According to PBEsol, CdCoNiPb (space group F-43m) has a lowest zone-center optical phonon frequency (negative if imaginary) of 115.3 cm^-1.
At the r²SCAN level, LaNaOS (space group P4/nmm) shows a lowest zone-center optical phonon frequency (negative if imaginary) of 56.07 cm^-1, a one-third of the trace of the high-frequency dielectric tensor of 4.505, a mean long-wavelength refractive index of 2.122 and a birefringence (n_e − n_o) of -0.101.
At the PET-MAD-S 1.6 (machine-learned potential) level, FrInTe2 (space group P63/mmc) (on the lattice of FrLuTe2) shows a lowest zone-center optical phonon frequency (negative if imaginary) of 23.29 cm^-1.
According to PBEsol, Cs4BaSr3Bi4 (space group I-42m) (-1.6% biaxial strain in the (001) plane) has a lowest zone-center optical phonon frequency (negative if imaginary) of 27.53 cm^-1.
According to HSE06, Ti2RhZn (space group Fm-3m) has a lowest zone-center optical phonon frequency (negative if imaginary) of 95.08 cm^-1.
At the AM05 level, RbF₂ (space group I4/mmm, no. 139) shows a lowest zone-center optical phonon frequency (negative if imaginary) of 82.44 cm^-1.
At the PET-OMat-S (machine-learned potential) level, Cu2CdZnO4 (space group I-42m) shows a lowest zone-center optical phonon frequency (negative if imaginary) of 102.0 cm^-1.
According to PET-OMat-S (machine-learned potential), NiSi₂ (space group P4/mmm, no. 123) has a lowest zone-center optical phonon frequency (negative if imaginary) of 169.6 cm^-1.
At the r2SCAN+D3(BJ) level, As₂S₂Se (space group R3̄m, no. 166) (same cell size and shape as Sb₂S₂Se) shows a lowest zone-center optical phonon frequency (negative if imaginary) of -153.7 cm^-1.
At the HSE06 level, BeCd₄SSe₄ (space group R3m, no. 160) shows a lowest zone-center optical phonon frequency (negative if imaginary) of 26.99 cm^-1.
According to PBEsol, AgAlS₂ (space group R3̄m, no. 166) has a lowest zone-center optical phonon frequency (negative if imaginary) of 67.89 cm^-1.
At the SOGGA level, hcp Cd (at p = 1.5 GPa) shows a lowest zone-center optical phonon frequency (negative if imaginary) of 46.79 cm^-1.
At the PBEsol level, BaPb2N2 (space group P-3m1) shows a lowest zone-center optical phonon frequency (negative if imaginary) of 44.94 cm^-1.
At the PBEsol level, RbK₂ScCl₆ (space group R3̄, no. 148) shows a lowest zone-center optical phonon frequency (negative if imaginary) of 56.95 cm^-1, a one-third of the trace of the high-frequency dielectric tensor of 2.606, a mean long-wavelength refractive index of 1.614 and a birefringence (n_e − n_o) of 0.022.
According to HSE06, GeS₂ (space group I4̄2d, no. 122) (under biaxial strain of +3% in the (001) plane, other dimensions fixed) has a lowest zone-center optical phonon frequency (negative if imaginary) of 91.60 cm^-1.
At the r²SCAN level, TiRhAu (space group C2/c, no. 15) (same cell size and shape as TiRhCu) shows a lowest zone-center optical phonon frequency (negative if imaginary) of 85.70 cm^-1.
According to PBEsol, GaAl₃As₃P (space group R3m, no. 160) has a lowest zone-center optical phonon frequency (negative if imaginary) of 84.52 cm^-1, an isotropic average of the lattice thermal conductivity tensor at room temperature of 33.40 W m⁻¹ K⁻¹, a lattice thermal conductivity perpendicular to the c axis at room temperature of 31.96 W m⁻¹ K⁻¹, a lattice contribution to the c-axis thermal conductivity at room temperature of 36.29 W m⁻¹ K⁻¹ and a lattice thermal conductivity (κ_xx + κ_yy + κ_zz)/3 at room temperature with one isotope per element of 33.92 W m⁻¹ K⁻¹.
At the r²SCAN level, YAP (YAlO₃) (-1.2% uniaxial strain parallel to [100]) shows a lowest zone-center optical phonon frequency (negative if imaginary) of 129.2 cm^-1, a one-third of the trace of the high-frequency dielectric tensor of 3.855 and a mean long-wavelength refractive index of 1.963. In the lab, unstrained YAlO3 (Pnma) shows a refractive index of 1.938 (at 589 nm). In the lab, unstrained YAlO3 (orthorhombic distorted perovskite (Pbnm), Pnma) shows an electronic permittivity of 3.625 (single crystal, along b, 300 K, spectroscopic ellipsometry).
According to MACE-MPA-0 (machine-learned potential), Mg₂Y₆Ga₃Si (space group I4mm, no. 107) has a lowest zone-center optical phonon frequency (negative if imaginary) of 61.36 cm^-1.
At the r²SCAN level, Au₃Ag₂ (space group C2/m, no. 12) ((001)-plane biaxial strain: -1.2%) shows a lowest zone-center optical phonon frequency (negative if imaginary) of 55.07 cm^-1.
At the PET-OMat-S (machine-learned potential) level, Hf₂SiO (space group P6₃/mmc, no. 194) shows a lowest zone-center optical phonon frequency (negative if imaginary) of 58.02 cm^-1.
At the HSE06+D3 level, CaAgSeCl (space group R3̄m, no. 166) shows a lowest zone-center optical phonon frequency (negative if imaginary) of 46.24 cm^-1.
At the HSE06 level, Ta₃Co (space group P4/mmm, no. 123) shows a lowest zone-center optical phonon frequency (negative if imaginary) of 101.0 cm^-1.
According to SevenNet-0 (machine-learned potential), SrCuGe₃ (space group I4mm, no. 107) (same cell size and shape as SrPtGe₃) has a lowest zone-center optical phonon frequency (negative if imaginary) of 57.47 cm^-1.